At the AK13 level, AgNa₂Cl₃ (space group P3̄m1) (remark: doubtful) shows a hole mass (harmonic mean over directions) of 4.511 m_e.
At the PET-OMat-S (machine-learned potential) level, Fe₅Si (space group Cmmm) shows a lowest optical phonon at the zone centre (negative if imaginary) of 122.7 cm⁻¹.
At the HSE06+D3 level, C₂₈F₁₄S₂ (space group P1̄) shows a theoretical smallest direct gap of 2.290 eV.
According to PET-OMat-S (machine-learned potential), Fe3CuSi4 (space group R3) has a lowest optical phonon at the zone centre (negative if imaginary) of 171.5 cm⁻¹.
According to r2SCAN+D3(BJ), InBi (space group P-6m2) (+2% uniaxial strain along [0001]) has a theoretical band gap of 0.00 eV.
According to MACE-MPA-0 (machine-learned potential), CsNaOsO₄ (space group I4̄) has a volume of 23.8 Å³ per atom.
According to GGA-PBEsol, GeSi₅ (space group P3m1) has a volume of 20.4 Å³ per atom.
According to r2SCAN meta-GGA, Ba2Ag4In3Ga (space group P-4m2) (-0.5% uniaxial strain along [110]) has a lattice constant a of 4.794 Å, a lattice constant c of 11.41 Å, a density of 7.093 g/cm³, a mean distance to the nearest neighbour of 2.963 Å, a shortest distance from Ba to its first shell of neighbours of 3.646 Å and a longest distance from Ba to its first shell of neighbours of 3.762 Å.
According to DFT-LDA, rock-salt TaC has a density of states within about 0.2 eV of the Fermi level of 0.306 states/eV per atom and a mean Fermi velocity of 9.644 10⁵ m/s.
According to r2SCAN+rVV10, Cr₂Ga₂Se₅ (space group P3̄m1) has a volume of 22.4 Å³ per atom.
At the PET-OMAD-S (machine-learned potential) level, Hf3Ga3Al2 (space group Pmmm) shows a lowest optical phonon at the zone centre (negative if imaginary) of 82.79 cm⁻¹.
At the HSEsol level, Rb₂NaCoH₆ (space group P3̄m1) shows a theoretical band gap of 4.09 eV.
At the HSE06 hybrid DFT level, TaNbVWTe₈ (space group Cm) ((100)-plane biaxial strain: +4.5%) shows a theoretical band gap of 0.00 eV.
At the r2SCAN meta-GGA level, Cu₂HgGeSTe₃ (space group Cm) (remark: doubtful: it includes the strain energy of another functional's geometry) shows an energy of formation of -0.19 eV per atom.
At the TASK level, SrCaS4 (space group P4/nbm) shows a hole mass (harmonic mean over directions) of 0.502 m_e and a median energy of the optical transitions of 7.702 eV.
According to r2SCAN meta-GGA, pyrochlore Ca₂Ta₂O₇ ((001)-plane biaxial strain: +2%) has a hole mass (harmonic mean over directions) of 1.755 m_e, an energy relative to the unstrained cell of 9.519 meV/atom and a mean in-plane stress, positive in tension of 6.024 GPa.
At the PET-OMat-S (machine-learned potential) level, Ta2MoAl7Co (space group Cm) shows an energy of formation of -0.25 eV per atom.
At the HSE06 hybrid DFT level, InAlSe₂ (space group I4̄2d) shows a theoretical smallest direct gap of 2.347 eV and a hole mass (harmonic mean over directions) of 0.468 m_e.
According to HSE12, Cs₂NiRhS₄ (space group P2/c) (-2% [010] uniaxial strain) has a largest spin moment on one atom of 1.401 μB.
At the r2SCAN meta-GGA level, Ta3W2Mo3 (space group Pmmm) shows a lattice constant a of 4.526 Å, a lattice constant b of 4.545 Å, a lattice constant c of 6.422 Å, a density of 15.06 g/cm³, a mean distance to the nearest neighbour of 2.769 Å and a shortest distance from Mo to its first shell of neighbours of 2.762 Å.
At the r2SCAN+D3(BJ) level, Cd₂Zn₃Se₅ (space group I4̄m2) ((001)-plane biaxial strain: +1.2%) shows a hole mass (harmonic mean over directions) of 0.295 m_e, an energy relative to the unstrained cell of 1.356 meV/atom and a mean in-plane stress, positive in tension of 0.724 GPa.
According to GGA-PBEsol, MgSnBr₆ (space group P312) has an elastic Debye temperature of 198.1 K.
According to WC, Nb₂RhCo₃ (space group R3̄m) (remark: doubtful: the average over energy may be far from the value at the Fermi level itself, and can even change the other way) has a density of states within about 0.2 eV of the Fermi level of 1.578 states/eV per atom.
Experimentally, Fe3Ge (P63/mmc) has a volume of 12.21 Å³/atom (diffraction). According to GGA-PBEsol, Fe3Ge (space group Fm-3m) has a volume of 11.2 Å³ per atom.
At the r2SCAN+D3(BJ) level, VMo3S7Se (space group Cm) (-2% uniaxial strain along [001]) shows a density of states within about 0.4 eV of the Fermi level of 0.294 states/eV per atom, an energy relative to the unstrained cell of 4.690 meV/atom and a uniaxial stress, positive in tension of -4.215 GPa.
At the vdW-DF2 level, Ca₂N₂S (space group C2/c) shows a density of states within about 0.4 eV of the Fermi level of 0.534 states/eV per atom.
According to GGA-PBEsol, Mn4FeNi3 (space group Pmmm) has a volume of 11.5 Å³ per atom.
At the MACE-MPA-0 (machine-learned potential) level, HfSn₂SiO₈ (space group Pmmn) shows an energy of formation of -2.45 eV per atom.
At the optB88-vdW+SOC level, alpha-ThSi2-type LaSi2 (space group I41/amd) shows a density of states within about 0.2 eV of the Fermi level of 0.521 states/eV per atom.
At the r2SCAN meta-GGA level, Sc₂FeGa₄Sn₂ (space group I4/mmm) ((001)-plane biaxial strain: +1.5%) shows a volume of 19.3 Å³ per atom.
At the N12-SX level, ScNbN₂ (space group P6₃/mmc) shows a theoretical band gap of 0.44 eV.
At the GGA-PBEsol level, CsRbPtH₄ (space group I4̄m2) (uniaxially strained by +2% along [100], zero transverse strain) shows an energy relative to the unstrained cell of 0.480 meV/atom and a uniaxial stress, positive in tension of 0.349 GPa.